DFT results

AgCuO2 [P21/c], +1.8% shear deformation between [100] and [010] by vdW-DF3-opt1 -> calculated E_g 0.00 eV
Ag2IrBr6 [Fm-3m] by DFT-HSE06 -> calculated E_g 0.00 eV
pyrochlore Ca2Ta2O7, (001) biaxial strain, ε = +1% by DFT-r2SCAN -> calculated E_g 2.67 eV
Cd7STe6 [R3m], (0001) biaxial strain, ε = +1% by DFT-HSE06 -> calculated E_g 1.23 eV
Ge7Si [P-4m2], (001) biaxial strain, ε = -0.8% by GLLB-SC -> calculated E_g 0.43 eV
LuOBr [Pmmn] by DSH -> calculated E_g 7.05 eV
RbAgPtF6 [P312] by DD-r2SCANH -> calculated E_g 6.67 eV
CdO [Pm-3m], at 3 GPa by DFT-HSE06 -> calculated E_g 0.00 eV [experiment: CdO (Fm-3m) at ambient pressure: optical gap 2.5 eV]
ZrTi3Si3Ge [Pm], +1.8% shear deformation between [100] and [010] by LAK -> calculated E_g 0.00 eV
InAu3O6 [P-1] by SCAN+rVV10 -> calculated E_g 1.41 eV
Mg2CdHg4Te7 [R3m] by DFT-HSE06 -> calculated E_g 0.60 eV
HfZrSn2As2 [P4mm] by DFT-r2SCAN -> calculated E_g 0.00 eV
Na2SeS [P63mc], (10-10) biaxial strain, ε = -0.8% by DFT-HSE06 -> calculated E_g 1.88 eV
Ni2CuAuSe8 [C2/m] by PBEsol+DMFT -> calculated E_g 0.00 eV
In2AlTeSe2 [Cm] by DFT-r2SCAN -> calculated E_g 1.25 eV
C12H12Br2Cl2AuN2 [P-1], under uniaxial strain of +1.2% in the [100] direction by HSE06+D3(BJ) -> calculated E_g 0.00 eV
K2Ti4O9 [C2/m], under uniaxial strain of -2.4% in the [010] direction by DD-RSH-CAM -> calculated E_g 6.72 eV [experiment: unstrained K2Ti4O9 (C2/m): band gap 3.54 eV (optical absorption edge)]
Zr3NbFe2 [P4/mmm], lattice parameters set to Ti3NbFe2 values by HISS -> calculated E_g 0.00 eV
Lu2NiIrAl4 [Amm2], (010) biaxial strain, ε = +1.5% by DFT-r2SCAN -> calculated E_g 0.00 eV
Li2SnGeSe4 [Cm] by DFT-r2SCAN -> calculated E_g 1.72 eV
B5PAs3Sb [R3m], (0001) biaxial strain, ε = -1% by DFT-HSE06 -> calculated E_g 0.98 eV
C18H8N4O2 [C2/m], pressurized to 0.5 GPa by DD-r2SCANH -> calculated E_g 3.85 eV
HgS [R3m] by DFT-HSE06 -> calculated E_g 0.45 eV [experiment: HgS (P3121): band gap 2.1 eV (red form)]
MgHg3S4 [R3m] by BLYP+D3(BJ) -> calculated E_g 0.19 eV